First-principles data

Measurements on Mn3Ga (I4/mmm) find an ordered moment of 2 μB (powder, for Mn, neutron diffraction). Calculations on cubic Heusler Mn3Ga with DFT (r2SCAN) (remark: not the ground state) yield a N(E) within ~0.2 eV of E_F of 0.569 states/eV per atom, an avg. Fermi velocity v_F of 3.535 10⁵ m/s, a spin polarization near the Fermi level of 26.41 %, an arithmetic mean of the Voigt and Reuss shear moduli of 52.76 GPa, a VRH-averaged elastic modulus E of 137.3 GPa and a highest spin magnetic moment among all atomic sites of 3.427 Bohr magnetons.

Calculations on Pd6AlBi [Amm2] with DFT (r2SCAN) yield a density ρ of 11.45 g cm⁻³, a nearest-neighbor distance averaged over all atoms of 2.725 Å, a lattice constant a of 7.892 Å, a b lattice parameter of 5.662 Å, a lattice constant c of 17.02 Å and an average of the 12 shortest interatomic distances from the Bi site of 2.872 Å.

Calculations on BeCu2ZrS4 [P1] with PET-MAD-S 1.6 (machine-learned potential) yield a cell volume per atom of 17.6 Å3/atom.

With HISS+SOC, we obtain for C13H9BrN2O2Se [P21/c, No. 14] a calculated min. direct gap of 2.603 eV.

Calculations on IrNiPd4 [Amm2] with DFT (r2SCAN) yield a lattice constant a of 4.518 Å, a b lattice parameter of 2.718 Å, a lattice constant c of 14.06 Å, a density ρ of 13.02 g cm⁻³ and a nearest-neighbor distance averaged over all atoms of 2.674 Å.

Calculations on copper zinc silicon sulfide (Cu2ZnSiS4) [Pmn21, No. 31] (+1.5% uniaxial strain along [001]) with DFT (PBEsol) yield a median energy of optical excitations of 5.366 eV, an E_strain of 1.721 meV atom⁻¹ and a uniaxial stress (tension positive) of 2.179 GPa.

Calculations on Cu3Ni [P63/mmc, No. 194] with DFT (r2SCAN) yield a density ρ of 9.253 g cm⁻³, a nearest-neighbor distance averaged over all atoms of 2.499 Å, a lattice constant a of 5.019 Å, a lattice constant c of 4.102 Å and an average of the 12 shortest interatomic distances from the Ni site of 2.508 Å.

With DFT (PBEsol), we obtain for SmPt2Zn2 [P4/mmm] a density ρ of 11.94 g cm⁻³, a nearest-neighbor distance averaged over all atoms of 2.661 Å, a lattice constant a of 4.076 Å, a lattice constant c of 5.620 Å and an average of the 16 shortest interatomic distances from the Sm site of 3.317 Å.